[PBEsol] (100) monoclinic ordered Hf0.5Zr0.5O2 surface [P21], 10.1 Å film: IP = 7.10 eV
[HSE06] (110) NaCl-type KH surface, 15.9 Å film: IP = 4.12 eV
[optB88-vdW] 1T-HfS2 [P-3m1], sheet, 2 layers: IP = 6.74 eV
[LDA] WS2, neutral S-on-W antisite (S_W) in a sheet, 36-atom cell: IP = 5.50 eV
[r2SCAN] (100) tetragonal ordered Sn0.5Ge0.5O2 surface [P-421m], 9.2 Å film: IP = 8.42 eV
[PBEsol] (100) perovskite YMnO3 surface, 8.4 Å film: IP = 4.16 eV
[optB88-vdW] (10-10) trigonal Ga3AlIn2N6 surface [P31m], 14.8 Å film: IP = 5.57 eV
[PBE0@PBE] Al5InN6 [C2/m], (010) surface, 13.3 Å film: IP = 5.60 eV
[PBE] (11-20) trigonal ordered HgSe0.5Te0.5 surface [P3m1], 6.9 Å film: IP = 5.38 eV
[rSCAN] (11-20) CuPt-ordered In0.5Ga0.5P surface [R3m], 10.0 Å film: IP = 5.52 eV
[HSE06@PBE] (11-20) rhombohedral ordered Cd0.5Zn0.5S surface [R3m], 11.8 Å film: IP = 6.70 eV
[PBEsol] zinc-blende ZnS [F-43m], (110) surface, 15.1 Å film: IP = 6.03 eV; vs experimental value: ionisation energy = 7.5 eV ((110) face, photoemission)